Simulation summary

compound; symmetry; case; theory; remark; result; measured
MgTe; -; thin film exposing the (10-10) face, slab thickness of about 12 Å; HSE06@PBE; -; E_vac − E_CBM 3.1 eV; -
LaCuO2; -; (11-20) film, about 8 Å thick; HSEsol; -; E_vac − E_CBM 1.4 eV; -
GeSiO4; C2221; (110) surface plane, t_film = 10.2 Å; vdW-DF-cx; -; E_vac − E_CBM 4.4 eV; -
SnGeSe2; Pmc21; freestanding sheet, layer number N = 1; DFT-PBE; doubtful; E_vac − E_CBM 3.7 eV; -
AlInAsSb; R3m; -; revTPSS; -; average DOS within approximately ±0.4 eV of the Fermi level 0.418 states/eV per atom; -
RhCo; R-3m; (11-20) surface, 7.8 Å film; PBE+D2; -; E_vac − E_F 4.4 eV; -
rhombohedral perovskite AlLaO3; -; (11-20) surface plane, t_film = 5.4 Å; DFT-PBEsol; -; "average nearest-neighbor distance 1.940 Å; slab thickness between the outermost nuclei 4.607 Å; minimum nearest-neighbour distance 1.809 Å"; -
TaSiC2; P3m1; (11-20) surface plane, t_film = 9.7 Å; revPBE; doubtful: it includes the strain energy of another functional's geometry; surface energy γ 1.7 J m⁻²; -
zabuyelite (Li2CO3); -; (001) surface plane, t_film = 11.5 Å; PBE0@PBE; -; E_vac − E_CBM 0.4 eV; -
zinc-blende SiGe; F-43m; -; MS2; -; atomic volume 21 Å^3/atom; -
C; Fd-3m; (111) surface, 6.2 Å film, hydrogen-capped; AM05; doubtful; theoretical E_gap 4.0 eV; bulk C (diamond, Fd-3m): band gap 5.4 eV (300 K)
NbTa2C3; C2/m; sulfur substituting for carbon (S_C) (site 2 of 2), 1/15 substitution; DFT-PBEsol; -; "unit cell dimension a 5.495 Å; b lattice parameter 9.521 Å; unit-cell edge length c 3.172 Å; avg. dopant–NN distance (6 neighbors) 2.447 Å; relative change in volume per atom 2.949 %"; -
AlInO3; R3c; -; DFT-PBE; -; "G_Hill 94.38 GPa; Young's modulus (Voigt–Reuss–Hill average) 238.4 GPa; elastic modulus C11 351.5 GPa; elastic modulus C12 142.9 GPa; elastic modulus C13 81.35 GPa"; -
α-SnO; P4/nmm; freestanding sheet, layer number N = 1; DFT (LDA); -; theoretical E_gap 3.0 eV; SnO (P4/nmm): optical gap 4.2 eV (nanostructure, 1 layer, electron energy-loss onset)
SrIn3; P63/mmc; (0001) surface plane, t_film = 5.0 Å; WC; doubtful; average DOS within approximately ±0.2 eV of the Fermi level 0.648 states/eV per atom; -
Ti2ZrHf2N5; Imm2; -; DFT (LDA); -; atomic volume 11 Å^3/atom; -
L12 Fe3Ge; -; (111) surface plane, t_film = 6.2 Å; DFT-PBEsol; -; surface energy γ 1.9 J m⁻²; -
NaScHgCd; P4mm; -; revPBE; doubtful: it includes the strain energy of another functional's geometry; heat of formation -0.3 eV atom⁻¹; -
RuLaSr2O6; R-3; -; optB88-vdW; -; magnetic moment 0.3 Bohr magnetons per atom; -
SiGe2C; P-4m2; gallium substituting for silicon (Ga_Si), 1/8 substitution; DFT-PBEsol; -; "unit cell dimension a 3.546 Å; unit-cell edge length c 5.233 Å; avg. dopant–NN distance (4 neighbors) 2.369 Å; relative change in volume per atom 0.191 %"; -
TaNbN2; Imm2; -; optB88-vdW; doubtful: it includes the strain energy of another functional's geometry; heat of formation -1.3 eV atom⁻¹; -
Cd4S3Se; P3m1; (11-20) surface plane, t_film = 10.6 Å; DFT-PBE; -; E_vac − E_CBM 4.4 eV; -
NaKBr2F8; I422; neutral interstitial lithium (Li_i), 24 atoms per supercell; revPBE+D3(BJ); -; "net spin magnetic moment per cell 1 μ_B; maximum local spin moment 0.573 μ_B"; -
tetragonal Al3Zr; -; mercury substituting for aluminum (Hg_Al) (site 3 of 3), Hg doping level: 16.7%; DFT-PBEsol; -; average DOS within approximately ±0.4 eV of the Fermi level 0.336 states/eV per atom; -